Simulation summary

| crystal | symmetry | system | method | remark | theoretical E_gap [eV] | measured |
|---|---|---|---|---|---|---|
| BiKMg | P4/nmm | - | HSE06 | - | 0.98 | band gap 0.02 eV (single crystal, 5.2 K, scanning tunnelling spectroscopy) |
| Cd4BeSe5 | I-4 | - | HSE06 | - | 1.97 | - |
| BaSrZr2O6 | Imm2 | - | HSE06 | - | 5.02 | - |
| Hg3S4Zn | I-42m | start: HSE06 | GW (G₀W₀@HSE06) | - | 1.30 | - |
| Tl2Se (thallous selenide) | P-3m1 | - | rev-vdW-DF2 | - | 0.00 | - |
| O12V4Zr | C2 | - | HSE06 | - | 4.17 | - |
| Er2O4Sr | Pnma | - | HSE06 | 4f levels left out | 5.35 | - |
| InSe5Sr2Tm | Cmc21 | - | HSE06 | 4f levels left out | 2.25 | - |
| CsNb3O8 | P21/m | - | DD-RSH-CAM with spin-orbit coupling | - | 6.65 | - |
| AuK3Te | Pnma | - | HSE06 | - | 2.41 | - |
| Ba2Cu2Se5Zr | C2/m | - | HSE06 | - | 0.70 | - |
| O7V2Y2 | I-4m2 | - | PBEsol | - | 0.00 | - |